Calculated properties

crystal, space group, theory, result, experiment
monoclinic calcium silver germanide (Ca3Ag2Ge4), C2/m, DFT-r2SCAN, real permittivity ε′ at 633 nm 4.9; Im(ε) at 633 nm 12, -
Mn(OH)Cl, Pnma, r²SCAN+U+rVV10, magnetic moment 0.00 μB per atom, -
orthorhombic CsCmMo2O8, Pccm, DFT-r2SCAN, a-axis hole effective mass 4.4 m_e; c-axis hole effective mass 43 m_e, -
monoclinic CaOBr2, Cm, DFT-r2SCAN, average volume per atom 24.2 Å³/atom, -
triclinic thallium silver molybdenum chloride (TlAg2MoCl8), P-1, r²SCAN+U+rVV10, Mo–Cl nearest-neighbor distance 2.46 angstrom; Tl–Cl nearest-neighbor distance 2.51 angstrom; Ag–Cl nearest-neighbor distance 2.70 angstrom, -
monoclinic copper sulfide (Cu2S), P21, DFT-r2SCAN, average volume per atom 16.4 Å³/atom, Cu2S (P43212): volume = 15.02 Å³/atom (diffraction)
K3UGe2O8, P-3m1, r²SCAN+U, 4s orbital population per Ge atom (occupied states) 0.6; mean energy of the filled germanium 4s states measured from the valence band edge -7.13 eV; 4p orbital population per Ge atom (occupied states) 1.0; mean energy of the filled germanium 4p states measured from the valence band edge -3.85 eV; 2p orbital population per O atom (occupied states) 4.9; mean energy of the filled oxygen 2p states measured from the valence band edge -2.42 eV, -
monoclinic La2WO4(TeO3)2, C2/c, DFT-r2SCAN, density of states effective mass for electrons 6.6 m_e; effective density of states in the conduction band at 300 K 4.3e+20 cm^-3; energy separation to the next conduction band 0.00 eV; hole mass 4.9 m_e; valence-band density-of-states effective mass 8.2 m_e; N_v at 300 K 5.9e+20 cm^-3, -
triclinic BiFeO(AsO4), P-1, r²SCAN+U, largest sphere-integrated spin magnetic moment 3.43 μB, -
orthorhombic barium zinc phosphide (Ba2ZnP2), Cmc21, r²SCAN+rVV10, formation energy per atom -1.08 eV atom⁻¹, -
Ca8Mg2Pd, C2/m, DFT-r2SCAN, unscreened Drude ħω_p 3.14 eV; minimum unscreened ħω_p over polarizations 3.08 eV; lowest plasmon energy 9.20 eV; LSPR quality factor −ε′/ε″ (λ = 633 nm) 1.6; percentage of solar radiation absorbed by an opaque slab 28 %; visible transmittance T_vis at a film thickness of 10 nm 60 %, -
monoclinic C13H9CoN5O5, C2/c, DFT-HSE06, computed bandgap energy 3.85 eV, -
hexagonal gadolinium cadmium aluminum sulfide (Gd3CdAlS7), P63, DFT-r2SCAN, V_zz at the Al nucleus -0.18 ×10²¹ V/m²; η_Q(Al) 0.00; Al quadrupolar coupling constant C_Q (absolute value) 0.638 MHz; highest nuclear quadrupole resonance frequency of aluminum 0.191 MHz, -
CeBr3Cl, C2/m, r²SCAN+rVV10, crystal density 4.23 g cm⁻³, -
Ca3Au4Al4, Immm, DFT-r2SCAN, 44 component of the elastic stiffness tensor in Voigt notation 18.2 GPa; 55 component of the elastic stiffness tensor in Voigt notation 20.0 GPa; 66 component of the elastic stiffness tensor in Voigt notation 60.1 GPa, -
hexagonal cesium manganese bromide (CsMnBr3), P63/mmc, r²SCAN+U+rVV10, V_zz at the Cs nucleus 2.80 ×10²¹ V/m²; η_Q(Cs) 0.00; Cs quadrupolar coupling constant C_Q (absolute value) 0.232 MHz; highest nuclear quadrupole resonance frequency of cesium 0.050 MHz; V_zz at the Mn nucleus -0.27 ×10²¹ V/m²; η_Q(Mn) 0.02, -
tetragonal intermetallic Ca2AuIn7, P-4m2, DFT-r2SCAN, mean Bader charge on calcium atoms 1.43 e; mean Bader charge on gold atoms -1.09 e; mean Bader charge on indium atoms -0.25 e, -
monoclinic lanthanum tin germanide (La2SnGe), P21/m, DFT-r2SCAN, R(450 nm) 44 %; R(550 nm) 45 %; R(633 nm) 46 %; R(650 nm) 46 %, -
rhombohedral copper magnesium chromium sulfide (Cu2MgCr4S8), R-3m, DFT-HSE06, computed smallest direct gap 1.62 eV, -
monoclinic Ga3AsTe3, Cm, r²SCAN+rVV10, density of states at the Fermi level with spin-orbit coupling 0.003 per eV per atom, -
monoclinic RbZrP2Se7, C2, r²SCAN+rVV10, PDOS(E_F) of zirconium 4d orbitals per eV per atom of Zr 0.32; PDOS(E_F) of phosphorus 3p orbitals per eV per atom of P 0.019; PDOS(E_F) of selenium 4p orbitals per eV per atom of Se 0.061, -
cubic gadolinium bismuth oxide (Gd3Bi5O12), I-43m, DFT-r2SCAN, K/μ 1.64; longitudinal sound velocity 3.79 km s⁻¹; speed of sound (transverse waves) 2.20 km s⁻¹; Debye velocity 2.44 km s⁻¹; Debye temperature T_D 283 K; minimum lattice contribution to the thermal conductivity 0.69 W m⁻¹ K⁻¹, -
monoclinic sodium thallium scandium chloride (NaTl2ScCl6), P21/c, r²SCAN+rVV10, 6s orbital population per Tl atom (occupied states) 2.0; mean energy of the filled thallium 6s states measured from the valence band edge -2.72 eV; 6p orbital population per Tl atom (occupied states) 0.7; 3d orbital population per Sc atom (occupied states) 1.5; 3p orbital population per Cl atom (occupied states) 5.5; mean energy of the filled chlorine 3p states measured from the valence band edge -1.75 eV, -
trigonal Zr3Te2S4, P3m1, r²SCAN+rVV10, Drude plasma frequency 1.04 eV; rms electron group velocity at E_F 2.85 ×10⁵ m/s; interconnect figure of merit ρλ 157 ×10⁻¹⁶ Ω m²; lowest Drude plasma frequency 0.22 eV; maximum plasma frequency 1.27 eV; ρ_0λ along the best axis 110 ×10⁻¹⁶ Ω m², -